DFT results

Compound	Space group	System	Method	Remark	Result	measured
C4H7I2NS2	Cc	-	DD-r²SCANH+SOC	-	computed smallest valence-to-conduction band gap at the same k-point 4.047 eV	-
MgWS4	P2/c	-	r2SCAN meta-GGA	doubtful: the gap is so narrow that the bands may be crossed or inverted	computed smallest valence-to-conduction band gap at the same k-point 0.155 eV	-
C14H14N4O4	P-1	at 2 GPa	HSE06+D3	-	computed smallest valence-to-conduction band gap at the same k-point 3.116 eV	-
B2PAs	I-42d	uniaxially strained by -0.8% along [001]	HSE06 hybrid DFT	-	computed smallest valence-to-conduction band gap at the same k-point 1.927 eV; harmonic average of the effective mass of holes over crystal directions 0.268 m_0; energy relative to the unstrained structure 0.778 meV per atom; tension-positive uniaxial stress -2.416 GPa	-
ordered Bi2Te1.5S1.5	Cm	-	rev-vdW-DF2	-	computed smallest valence-to-conduction band gap at the same k-point 0.865 eV	Bi2Te1.5S1.5 (alloy, R-3m): band gap 0.2 eV (ARPES at 10-80 K)
β-GaS	P63/mmc	-0.75% uniaxial strain along [11-20]	HSE06+D3	-	computed smallest valence-to-conduction band gap at the same k-point 2.899 eV; harmonic average of the effective mass of holes over crystal directions 0.547 m_0; energy relative to the unstrained structure 0.456 meV per atom; tension-positive uniaxial stress -0.829 GPa	unstrained GaS (P63/mmc): smallest direct gap 2.8 eV (298 K, approximate one-photon absorption edge)
Sr2ScNbO6	I4/m	same cell size and shape as Sr2FeNbO6	evGW0@r²SCAN	-	computed smallest valence-to-conduction band gap at the same k-point 5.269 eV	-
Ga4AlInN6	Cmmm	uniaxially strained by +0.8% along [001]	GW (G₀W₀@r²SCAN)	-	computed smallest valence-to-conduction band gap at the same k-point 2.593 eV	-
MgZnS2	P-4m2	-	evGW0@PBEsol	-	computed smallest valence-to-conduction band gap at the same k-point 4.220 eV	-
BaSrScBiO6	R3	-	QSGW	-	computed smallest valence-to-conduction band gap at the same k-point 5.150 eV	-
Sr2TaNO3	Immm	-1.5% biaxial strain in the (001) plane	HSE06 hybrid DFT	-	computed smallest valence-to-conduction band gap at the same k-point 1.768 eV; energy relative to the unstrained structure 7.301 meV per atom; average in-plane stress (tensile positive) -5.441 GPa	-
Cs2AuRhF6	Fm-3m	same cell size and shape as Cs2AgRhF6	LDA+U	-	computed smallest valence-to-conduction band gap at the same k-point 0.631 eV	-